Computed values

ZnNi6Mo (P4/mmm); DFT-r2SCAN; volume 11.3 Å³ per atom
Co4Rh3Ru5Mo4 (Fmm2); DFT-HSE06; density of states within about 0.4 eV of the Fermi level 0.463 states/eV per atom; energy of mixing from MoRu2Co and MoRh2Co in the Pmm2 structure 58.53 meV/atom
Ti3Hf2Ge4(100) surface (P21/c), film 12.9 angstroms in thickness; DFT-HSE06; theoretical band gap 0.00 eV
Heusler Co2MnSi (Fm-3m); DFT-r2SCAN; lattice constant a 5.585 Å [experimental value: a = 5.654 Å (L2_1 Heusler)]
AuRhSr3Ba (Pmm2); DFT-PBEsol (remark: doubtful: the cell and its end members may not have kept one structure); energy of mixing from Sr4RhAu and Ba4RhAu in the P4/mmm structure 3.339 meV/atom
Y2MnGa3 (P63/mmc), (10-10) surface, 4.8 Å film; DFT-r2SCAN (remark: doubtful); density of states within about 0.2 eV of the Fermi level 0.428 states/eV per atom
RhLaBa2(101) surface (P4/nmm), film 12.0 angstroms in thickness; DFT-PBEsol; work function 2.46 eV
NiMoNb2 (P4/mmm), vanadium substitutional on niobium, site fraction 1/16; DFT-HSE06 (remark: doubtful: the result may have an error that comes from the set-up or the analysis); substitution energy -0.27 eV
Pd8Si2P (P-1), neutral missing silicon atom (VSi), calculated in a cell of 33 atoms; DFT-r2SCAN; density of states within about 0.4 eV of the Fermi level 0.367 states/eV per atom
Ga2O3 (P63/mmc); DFT-HSE06; theoretical widest gap near the Fermi level 3.888 eV; theoretical gap between filled and empty levels 3.888 eV [experimental value: Ga2O3 (beta, monoclinic, C2/m): band gap 4.6 eV (powder, 300 K, diffuse reflectance)]
IrCu (P4/nmm), (101) surface, 10.1 Å film; DFT-PBEsol; work function 5.12 eV
SnMgS2 (Pmmm); DFT-PBEsol; density of states within about 0.4 eV of the Fermi level 0.067 states/eV per atom